Computed values

| Compound | Symmetry | Functional | Remark | E_f [eV per atom] | measured |
|---|---|---|---|---|---|
| Ta3NbCo4Si4 | P-43m | LDA | - | -0.73 | - |
| GaMgRh | P-62m | TM | doubtful: it includes the strain energy of another functional's geometry | -0.46 | - |
| AgBSSe | Cc | vdW-DF3-opt1 | - | -0.18 | - |
| HfNO2Y | I212121 | MACE-MPA-0 (machine-learned potential) | - | -2.92 | - |
| MoSi2V5 | P-4m2 | PET-MAD-S 1.6 (machine-learned potential) | - | -0.51 | - |
| BaCa2La | P4/mmm | r2SCAN | - | 0.07 | - |
| IrGe2 | Pnnm | GAM | - | -0.06 | - |
| CsHgInBr6 | P312 | PBEsol | - | -1.07 | - |
| ordered V2In0.5Ga0.5 | C2/m | PBEsol | - | -0.08 | - |
| Cs2H6Si | Fm-3m | OFR2 | - | -0.27 | - |
| ordered Al0.75Ga0.25P0.25As0.25Sb0.5 | Amm2 | TM | - | -0.18 | - |
| Pt2Mo-type Ni2V | - | PBEsol | - | -0.27 | - |
| InNi4Sc | Cmmm | MACE-MPA-0 (machine-learned potential) | - | -0.25 | - |
| N2Sc3 | R-3m | HSE06 | - | -1.65 | - |
| C3GeSi2 | P3m1 | PBEsol | - | -0.04 | - |
| HfPtZn2 | Fm-3m | r2SCAN | - | -0.51 | - |
| cotunnite-type CaCl2 | Pnma | PBEsol | - | -2.44 | CaCl2 (Pnnm): formation enthalpy -795.7 kJ/mol (298 K, experimental value from the JANAF tables) |
| AsAuBP | Pmm2 | PET-OMat-S (machine-learned potential) | - | -0.03 | - |
| ordered Mg0.6Zn0.4O | R-3m | PBEsol | - | -2.21 | - |
| F6SnZn | R-3 | HSE06 | - | -2.18 | - |
| ordered Sr2Al0.5Ga1.5O5 | Fmm2 | PBEsol | - | -2.53 | - |
| ordered Cd0.25Hg0.5Mg0.25S0.25Se0.75 | Pm | r2SCAN | - | -0.69 | - |
| InS3Y | Pnma | r²SCAN+SOC | - | -1.56 | - |
| CdPbSe2 | C2/m | PET-OMAD-S (machine-learned potential) | - | -0.49 | - |
| CaGaGePd | R3m | rVV10 | - | -0.56 | - |
| AgAlAuInS2Se2 | C2 | PBEsol+D3 | doubtful: it includes the strain energy of another functional's geometry | -0.47 | - |
| Ga2LuPt2Sr | P-3m1 | AM05 | - | -0.92 | - |
| TaMo3N4 | P-3m1 | LDA | - | -0.97 | - |
| Hf2Ru | P-3m1 | r2SCAN | - | -0.34 | - |
| AlRhTi2 | P4/mmm | LDA | - | -0.61 | - |
| Bi2N | R-3m | r²SCAN+D3(BJ) | - | 0.72 | - |
| LuNaTe2 | R-3m | PET-OMAD-S+D3(BJ) (machine-learned potential) | - | -1.08 | - |